Computed values

1. cadmium tetraphosphide (CdP₄) (P2₁/c, no. 14): rev-vdW-DF2 mean atomic volume 20.6 A^3/atom [experimental value: volume = 20.67 Å³/atom (diffraction)]